Compound, Symmetry, System, measured, Functional, Result
C₃₄H₂₂S₄, "C2/m, no. 12", pressurized to 1.5 GPa, -, HSE06+D3(BJ), mean electron effective mass 1.59 m_e
GeS2, I-42d, -3% uniaxial strain along [001], unstrained GeS2 (I-42d): volume = 22.88 Å³/atom (diffraction), DFT-PBEsol, volume 24 Å³/atom